At the GGA-PBEsol level, FeNi6Ge (space group P4/mmm) shows a density of states within about 0.2 eV of the Fermi energy of 0.755 states/eV per atom, a spin polarization near EF of -39.25 %, a largest single-site spin moment (m_max) of 2.874 μ_B, a spin-orbit-induced magnetic anisotropy energy (positive for an easy axis) of 0.011 meV atom⁻¹, a MCA energy density (+ easy axis, − easy plane) of 0.157 MJ/m³ and an orbital moment of the most magnetic element of 0.051 μ_B.

At the r²SCAN level, Pt4Pd5 (space group I4/mmm, No. 139) shows a density of states within about 0.2 eV of the Fermi energy of 1.351 states/eV per atom.

According to GGA-PBEsol, Ti8Ni (space group I4/mmm, No. 139) (pressure: 12 GPa) has a density of states within about 0.2 eV of the Fermi energy of 1.512 states/eV per atom.

According to OFR2, HfZr2Ag (space group P4/mmm, No. 123) (+2% biaxial strain in (110), no Poisson relaxation) has a density of states within about 0.2 eV of the Fermi energy of 0.857 states/eV per atom, a mean Fermi velocity ⟨vF⟩ of 2.617 10⁵ m/s, a strain energy of 11.56 meV atom⁻¹ and a direction-averaged in-plane stress σip (positive for tension) of 4.421 GPa.

At the HSE level, Ti5Mg3 (space group Cmmm, No. 65) shows a density of states within about 0.2 eV of the Fermi energy of 0.922 states/eV per atom.

According to HSE, MgPt2Al (space group P4/mmm, No. 123) (uniaxial strain ∥ [001]: -0.5%) has a density of states within about 0.2 eV of the Fermi energy of 0.219 states/eV per atom and a mean Fermi velocity ⟨vF⟩ of 9.327 10⁵ m/s.

At the AM05 level, epsilon-TiO ((0001) in-plane biaxial strain of +1.5%) (remark: doubtful: the average over energy may be far from the value at the Fermi level itself, and can even change the other way) shows a density of states within about 0.2 eV of the Fermi energy of 0.161 states/eV per atom.

At the r²SCAN level, CrB-type NbB (space group Cmcm, No. 63) ((010) in-plane biaxial strain of +3%) shows a density of states within about 0.2 eV of the Fermi energy of 0.225 states/eV per atom, a mean Fermi velocity ⟨vF⟩ of 5.607 10⁵ m/s, a strain energy of 37.74 meV atom⁻¹ and a direction-averaged in-plane stress σip (positive for tension) of 16.93 GPa.

At the AM05 level, Hf2NbC2N (space group Imm2) shows a density of states within about 0.2 eV of the Fermi energy of 0.288 states/eV per atom.

According to HSE, TaWGe (space group P-62m, No. 189) has a density of states within about 0.2 eV of the Fermi energy of 0.231 states/eV per atom.

At the GGA-PBEsol level, Ti2SiCrC4 (space group P3m1, No. 156) shows a density of states within about 0.2 eV of the Fermi energy of 0.295 states/eV per atom, a spin polarization near EF of 5.38 %, a GH of 59.04 GPa, a Hill-averaged Young's modulus of 160.1 GPa, an elastic stiffness constant C11 of 291.5 GPa and an elastic stiffness constant C12 of 138.4 GPa.

According to DFT-LDA, CaMgNiGa2 (space group P4/mmm) has a density of states within about 0.2 eV of the Fermi energy of 0.515 states/eV per atom.

According to PBEsol+SOC, Fe3Sn (space group P63/mmc, No. 194) (uniaxial strain ∥ [1-100]: +1%) has a density of states within about 0.2 eV of the Fermi energy of 0.662 states/eV per atom, a largest single-site spin moment (m_max) of 2.222 μ_B and a largest orbital moment magnitude on any atom of 0.059 μ_B. Experimentally, unstrained Fe3Sn (P63/mmc) has an ordered moment of 2.2 μB (for Fe, saturation magnetisation).

According to r²SCAN, CoNiSi2 (space group P21, No. 4) ((010) in-plane biaxial strain of +3.6%) (remark: doubtful: the average over energy may be far from the value at the Fermi level itself, and can even change the other way) has a density of states within about 0.2 eV of the Fermi energy of 0.394 states/eV per atom.

At the GGA-PBEsol level, Au4Ag2Cd3 (space group C2/m, No. 12) shows a density of states within about 0.2 eV of the Fermi energy of 0.331 states/eV per atom.

At the HSE level, Au4GeSb3 (space group Pm-3m, No. 221) shows a density of states within about 0.2 eV of the Fermi energy of 0.358 states/eV per atom.

At the optB88-vdW level, In2CuSn (space group Fm-3m, No. 225) (pressure: 4 GPa) shows a density of states within about 0.2 eV of the Fermi energy of 0.525 states/eV per atom.

At the WC level, Pd2GeSi (space group Pmc21, No. 26) shows a density of states within about 0.2 eV of the Fermi energy of 0.290 states/eV per atom.

At the TM level, Ba2CoPtN (space group P4/mmm, No. 123) (in the Ca2CoPtN lattice) shows a density of states within about 0.2 eV of the Fermi energy of 0.328 states/eV per atom and a spin polarization near EF of -4.29 %.

At the GGA-PBEsol level, IrCo5 (space group P-62m) shows a density of states within about 0.2 eV of the Fermi energy of 1.217 states/eV per atom, a spin polarization near EF of -8.67 % and a largest single-site spin moment (m_max) of 1.653 μ_B.

According to r²SCAN, rutile TaO2 (space group P42/mnm) has a density of states within about 0.2 eV of the Fermi energy of 0.379 states/eV per atom.

According to WC, Fe2O (space group P-3m1, No. 164) has a density of states within about 0.2 eV of the Fermi energy of 0.852 states/eV per atom, a mean Fermi velocity ⟨vF⟩ of 2.297 10⁵ m/s, a spin polarization near EF of -82.39 % and a largest single-site spin moment (m_max) of 3.097 μ_B.

At the MS1 level, Ta2Nb2CN (space group P3m1, No. 156) shows a density of states within about 0.2 eV of the Fermi energy of 0.379 states/eV per atom.

At the N12 level, CoCu3Sn4 (space group P4/mmm, No. 123) shows a density of states within about 0.2 eV of the Fermi energy of 0.562 states/eV per atom.

At the GGA-PBEsol level, MnFe2Pt2Ni5 (space group P4/mmm, No. 123) (uniaxial strain ∥ [100]: -1%) shows a density of states within about 0.2 eV of the Fermi energy of 1.282 states/eV per atom, a spin polarization near EF of -22.62 %, a largest single-site spin moment (m_max) of 3.064 μ_B, a strain energy of 0.986 meV atom⁻¹ and an axial stress under uniaxial loading (tensile positive) of -2.592 GPa.

At the GGA-PBEsol level, Fe4CoGa5 (space group P4/mmm) shows a density of states within about 0.2 eV of the Fermi energy of 0.968 states/eV per atom, a spin polarization near EF of -69.06 % and a largest single-site spin moment (m_max) of 0.762 μ_B.

According to GGA-PBEsol, NbV2Si6 (space group C222, No. 21) has a density of states within about 0.2 eV of the Fermi energy of 0.517 states/eV per atom.

According to SCAN+rVV10, ScIrCoGe (space group F-43m, No. 216) (pressure: 15 GPa) has a density of states within about 0.2 eV of the Fermi energy of 0.262 states/eV per atom, a mean Fermi velocity ⟨vF⟩ of 5.448 10⁵ m/s, a spin polarization near EF of 85.94 % and a largest single-site spin moment (m_max) of 1.283 μ_B.

At the r²SCAN level, Sc4As3S (space group Cmmm, No. 65) shows a density of states within about 0.2 eV of the Fermi energy of 0.231 states/eV per atom.

At the r²SCAN+SOC level, VCoGe2 (space group P4/nmm, No. 129) ((001) in-plane biaxial strain of +0.5%) shows a density of states within about 0.2 eV of the Fermi energy of 0.701 states/eV per atom.

At the r²SCAN level, TiFePb (space group P63/mmc, No. 194) (remark: not the ground state) shows a density of states within about 0.2 eV of the Fermi energy of 1.000 states/eV per atom and a spin polarization near EF of -36.27 %.

At the DFT-LDA level, full-Heusler LuNi2Sn shows a density of states within about 0.2 eV of the Fermi energy of 0.629 states/eV per atom, a mean Fermi velocity ⟨vF⟩ of 3.987 10⁵ m/s, a GH of 51.11 GPa, a Hill-averaged Young's modulus of 137.5 GPa, an elastic stiffness constant C11 of 203.9 GPa and an elastic stiffness constant C12 of 120.1 GPa.